formula & symmetry & system & theory & remark & result & observed \\
\hline
monoclinic Sn₄CuAu₃ & C2/m, No. 12 & (100) surface plane, 16.1 Å film & DFT-PBEsol & - & density of electronic states g(E) within roughly 0.2 eV on either side of the Fermi level 0.439 states/eV per atom & - \\
La4Mg3Zn & Im-3m & - & DFT (r2SCAN) & - & calculated Eg 0.00 eV & - \\
tetragonal NbTaN & P4/nmm, No. 129 & - & DFT (r2SCAN) & - & density of electronic states g(E) within roughly 0.2 eV on either side of the Fermi level 0.549 states/eV per atom & - \\
orthorhombic Si₃CGe₂ & Imm2, No. 44 & - & PET-MAD-S 1.6 (machine-learned potential) & - & mean atomic volume 16.9 Å3/atom & - \\
CoNiSi2 & Pmm2 & (110) surface, 8.6 Å film & DFT (LDA) & - & work function 5.11 eV & - \\
monoclinic SnGe₄SeTe₄ & Cm, No. 8 & arsenic-for-tellurium substitution (As_{Te}) (site 4 of 4), 1 in 12 & r2SCAN+rVV10 & - & cell parameter a 7.125 Å; b 4.179 Å; lattice parameter c 17.94 Å; average of the 3 shortest interatomic distances from the doping site 2.581 Å; change in average atomic volume -2.894 % & - \\
rocksalt SnS & Fm3̄m, No. 225 & - & PET-OMat-S (machine-learned potential) & - & mean atomic volume 25.0 Å3/atom & volume = 24.39 Å³/atom (diffraction) \\
CdHg5Se5S & Pm & - & SevenNet-0+D3(BJ) (machine-learned potential) & - & Hill shear modulus 7.64 GPa; polycrystalline Young's modulus (Hill) 21.57 GPa; maximum zone-centre vibrational frequency of the computational cell 248.1 cm-1; mixing energy relative to CdHg₅S₆ and CdHg₅Se₆ in the Pm structure -0.504 meV/atom & - \\
ordered Sn₀.₅Si₀.₅O₂ & - & film, in (010) orientation,, about 10 Å thick ({110} on the underlying tetragonal axes), with S for the outermost O & HSEsol & - & calculated Eg 0.00 eV & - \\
cubic CdSc₃C & Pm3̄m, No. 221 & - & DFT-PBEsol & - & K0 99 GPa & - \\
monoclinic CuP₂ & P2₁/c, No. 14 & (001) surface plane, 13.9 Å film & MACE-MPA-0 (machine-learned potential) & - & γ_surf 0.89 J/m² & - \\
Mg3AsP & Cmme & - & DFT-PBE & - & directionally averaged hole effective mass (harmonic mean) 0.482 m_e & - \\
MoS₂ & - & neutral sulfur on the molybdenum site (S_{Mo}) in a sheet, 36-atom cell & AM05 & - & conduction band minimum below the vacuum level 4.89 eV & - \\
rhombohedral Ni₂PtCo₂ & R3m, No. 160 & - & DFT-PBEsol & - & net spin moment 0.97 μB/atom & - \\
monoclinic ordered Hf₀.₅Zr₀.₅Se₂ & C2/m, No. 12 & freestanding sheet, 1 layer & r2SCAN+rVV10 & - & ionization potential 5.95 eV & - \\
Ga2AlP2As & I-4m2 & (100) surface, 7.8 Å film & DFT-PBEsol & - & conduction band minimum below the vacuum level 4.26 eV & - \\
body-centered cubic W & - & (110) surface plane, 8.9 Å film & DFT (r2SCAN) & doubtful: it includes the strain energy of another functional's geometry & γ_surf 3.50 J/m² & W (Im-3m): mean surface energy = 2.9 J/m² (crystal-vapour) \\
tetragonal AlInNaK & I4̄m2, No. 119 & - & DFT-PBE & doubtful: it includes the strain energy of another functional's geometry & mixing energy relative to Na₂InAl and K₂InAl in the F4̄3m structure 23.02 meV/atom & - \\
monoclinic Al₆WZr & C2/m, No. 12 & neutral hydrogen interstitial (Hᵢ), under +1% of biaxial strain in the (001) plane ({101} on the underlying tetragonal axes), 24-atom cell, from the pure elements & DFT-PBEsol & - & formation energy E_f 0.32 eV & - \\
monoclinic CoC₂N₂S₂ & C2/m, No. 12 & freestanding sheet, 1 layer & rev-vdW-DF2 & - & highest spin moment of any atom 0.771 μB & - \\
In2S3 & R-3c & (0001) surface, 11.7 Å film & DFT (LDA) & - & conduction band minimum below the vacuum level 6.18 eV & - \\
trigonal Si₃GeSn₂ & P3m1, No. 156 & neutral germanium vacancy (V_{Ge}), 24-atom cell, from the pure elements & DFT (LDA) & doubtful: it includes the strain energy of another functional's geometry & formation energy E_f 2.03 eV & - \\
rhombohedral Al₂GaInSe₆ & R3, No. 146 & neutral hydrogen interstitial (Hᵢ), 30-atom cell, from the pure elements & rev-vdW-DF2 & doubtful: it includes the strain energy of another functional's geometry & formation energy E_f 1.26 eV & - \\
orthorhombic WTa & Cmmm, No. 65 & (010) surface plane, 9.3 Å film & WC & - & density of electronic states g(E) within roughly 0.2 eV on either side of the Fermi level 0.800 states/eV per atom & - \\